Simulation summary

When a neutral V(Ag) center (10-fold site) in Ag4 Al1 Zn2 (Cmmm) (supercell of 28 atoms) is calculated with r²SCAN, the average displacement of first-nearest-neighbor atoms away from the defect site is -0.056 Å and the largest displacement of a host atom is 0.145 Å. We ran PBEsol on Fr2HCl (R-3m) and found that its ΔHf is -1.01 eV per atom. We ran HSE06 on a neutral O(i) center in Cr2 Rh3 (I4/mmm) (supercell of 25 atoms) and found that its electronic density of states near the Fermi level (within about 0.4 eV) is 0.616 states/eV per atom. When C1 Cu1 N1 S1 (Cmc2_1) is calculated with r²SCAN, the mean atomic volume is 16.9 Å³/atom. As measured, C1 Cu1 N1 S1 (Pbca) has a volume of 16.53 Å³/atom (diffraction). When a Bi(Si) center (next to 3 Ge, 2 Si and 5 W) in Ge3 Si5 W4 (Amm2) (1 of 15 replaced) is calculated with rev-vdW-DF2, the electronic density of states near the Fermi level (within about 0.4 eV) is 0.203 states/eV per atom. When a (010)-oriented surface of α-LiN3 (film thickness 8.2 Å) is calculated with PBEsol+D3(BJ) (remark: doubtful: it includes the strain energy of another functional's geometry), the E_surf is 0.45 J m-2. When a (11-20)-oriented surface of C1 Ge3 Si4 (P3m1) (film thickness 3.7 Å) is calculated with r²SCAN, the E_vac − E_VBM is 5.23 eV. When a (10-11)-oriented surface of Cl3 Mn1 Na1 (R-3) (film thickness 5.4 Å) is calculated with PBEsol, the magnetization M is 1.00 μ_B/atom. When a Fe(Co) center (3-fold site) in Ag1 Co1 (P-3m1) (6.25% Fe doping) is calculated with PBEsol (remark: doubtful: differences from other cells or methods may come from unequal k-meshes, smearings or other settings), the near-EF spin polarization is -63.76 % and the net spin magnetisation per cell is 26.74 μB. When Hf substituting for Sc in Y3ScO6 (Cmc21) (1 in 4) is calculated with HSE06, the a is 8.944 Å, the cell parameter along the b axis is 10.92 Å, the c-axis lattice parameter is 5.528 Å, the average distance from the dopant site to its 5 nearest neighbors is 2.050 Å and the relative variation of the volume per atom is 0.625 %. We ran r²SCAN on Al substituting for Se in Cs2SeF2Cl4 (I4/mmm) (1 in 4) and found that its a is 7.019 Å, its c-axis lattice parameter is 10.40 Å, its average distance from the dopant site to its 2 nearest neighbors is 1.743 Å and its relative variation of the volume per atom is -2.017 %. We ran PBEsol on a neutral Au(Zr) center (14-fold site) in Au1 C1 Zr3 (Cmcm) (30-atom cell, μi = μi(pure element)) and found that its defect formation enthalpy ΔHf is 2.13 eV. When Ir substituting for Pd in pyrite-type PdN2 (Pa-3) (1 in 16) is calculated with PBEsol (remark: doubtful), the ΔE_sub is -0.27 eV. We ran r²SCAN on Cr1 Pt12 V3 (Im-3m) and found that its mean atomic volume is 14.8 Å³/atom. When the (010) surface of Ge3Si (Pmm2) (6.5 Å film, hydrogen-capped) is calculated with mBEEF, the calculated E_gap is 1.35 eV. When a (11-20)-oriented surface of Al2 Ga1 N2 P1 (P3m1) (film thickness 8.3 Å) is calculated with PBEsol, the E_vac − E_VBM is 4.72 eV. When a neutral V(Pd) center (site 1 of 4) in Pd8 Pt2 Sn1 (P-1) (supercell of 33 atoms) is calculated with HSE03, the electronic density of states near the Fermi level (within about 0.4 eV) is 0.839 states/eV per atom. We ran PBEsol on a (010)-oriented surface of C1 Co1 La1 (P2_1/c) (film thickness 9.4 Å) and found that its WF is 2.62 eV. We ran HSE06 on the (100) surface of Ba2Mn3As2O2 (I4/mmm) (3.9 Å film) (remark: not the ground state; doubtful: it includes the strain energy of another functional's geometry) and found that its E_surf is 0.54 J m-2. When Au2 Ca5 (C2/c) is calculated with r²SCAN, the calculated E_gap is 0.00 eV. When a neutral Si-on-Ge antisite in GeSi5 (P-6m2) (48-atom cell) is calculated with v2-sregTM, the calculated maximum gap around the Fermi energy is 0.433 eV and the calculated HOMO-LUMO gap is 0.433 eV. When Hf1 Mg1 Sc2 (R-3m) is calculated with r²SCAN, the mean atomic volume is 23.7 Å³/atom. We ran PBEsol+D3(BJ) on Ca1 Cl2 Cs2 I2 (I4/mmm) and found that its ΔHf is -2.42 eV per atom. We ran HSE06 on a neutral V(Pt) center (4-fold site) in Ge2 Pt2 Y1 (P4/nmm) (supercell of 30 atoms) and found that its electronic density of states near the Fermi level (within about 0.4 eV) is 0.390 states/eV per atom. We ran r²SCAN on an Al(Sn) center in La5 O12 Sn2 (C2/m) (1 of 4 replaced) and found that its electronic density of states near the Fermi level (within about 0.4 eV) is 0.848 states/eV per atom. When a neutral Zr interstitial in Zr2Zn3 (P4/mbm) (30-atom cell, Zr-rich) is calculated with r2SCAN+SOC, the defect formation enthalpy ΔHf is 1.36 eV. We ran HSE06 on a (110)-oriented surface of O4 Sn1 V1 (I4_1md) (film thickness 13.9 Å) and found that its magnetization M is 0.17 μ_B/atom. When a (311)-oriented surface of γ′-Ni3Al (Pm-3m) (film thickness 4.2 Å) is calculated with r²SCAN (remark: doubtful), the WF is 4.63 eV. When the (110) surface of ThCl4 (I41/a) (9.1 Å film) is calculated with HSE06, the mean NN distance is 2.709 Å, the film thickness measured between the outermost atomic centers is 10.96 Å and the smallest interatomic separation is 2.537 Å. We ran HSE06 on a Na(Sr) center (site 2 of 3) in Fe1 Mn2 O9 Sr3 (P3m1) (1 of 9 replaced) and found that its electronic density of states near the Fermi level (within about 0.4 eV) is 0.095 states/eV per atom, its near-EF spin polarization is 45.01 %, its net spin magnetisation per cell is 11 μB and its largest local spin magnetic moment μ_spin is 3.257 μB. We ran BLYP on a (010)-oriented surface of Co4 Fe4 Ni1 Pt1 (Amm2) (film thickness 5.4 Å) and found that its calculated E_gap is 0.00 eV. When the (110) surface of RhCoZnSn (F-43m) (4.3 Å film) is calculated with HSE06, the electronic density of states near the Fermi level (within about 0.2 eV) is 0.467 states/eV per atom, the near-EF spin polarization is 1.58 % and the largest local spin magnetic moment μ_spin is 1.986 μB.